{"compound": "TaV2Sn", "space_group": "P4/mmm, no. 123", "method": "r²SCAN", "V/N [Å3/atom]": 16}
{"compound": "C15H13MnN2O4", "space_group": "P-1, no. 2", "method": "r2SCAN+rVV10", "V/N [Å3/atom]": 10}
{"compound": "Ce5Sn3", "space_group": "I4/mcm", "method": "r²SCAN", "V/N [Å3/atom]": 31, "experimental value": "volume = 30.59 Å³/atom (diffraction)"}
{"compound": "Sc3GeN", "space_group": "P4/mbm", "method": "r²SCAN", "V/N [Å3/atom]": 17}
{"compound": "KBa4Sb3O", "space_group": "I4/mcm, no. 140", "method": "r2SCAN+rVV10", "V/N [Å3/atom]": 36}
{"compound": "Sc12Co6Ge", "space_group": "Im-3", "method": "r²SCAN", "V/N [Å3/atom]": 19}
{"compound": "C4H6N2O4", "space_group": "P-1, no. 2", "method": "r2SCAN+rVV10", "V/N [Å3/atom]": 9, "experimental value": "volume = 9.08 Å³/atom (150 K, diffraction)"}
{"compound": "CsPbSn", "space_group": "P4/nmm, no. 129", "method": "r²SCAN", "V/N [Å3/atom]": 42}
{"compound": "Pd3PtSi2", "space_group": "Pmc21, no. 26", "method": "r²SCAN", "V/N [Å3/atom]": 14}
{"compound": "TlPuCl6", "space_group": "R-3", "method": "r2SCAN+rVV10", "V/N [Å3/atom]": 30}
{"compound": "PrY3V4O16", "space_group": "C222", "method": "r²SCAN", "V/N [Å3/atom]": 14}
{"compound": "K2TlScBr6", "space_group": "R3, no. 146", "method": "r2SCAN+rVV10", "V/N [Å3/atom]": 35}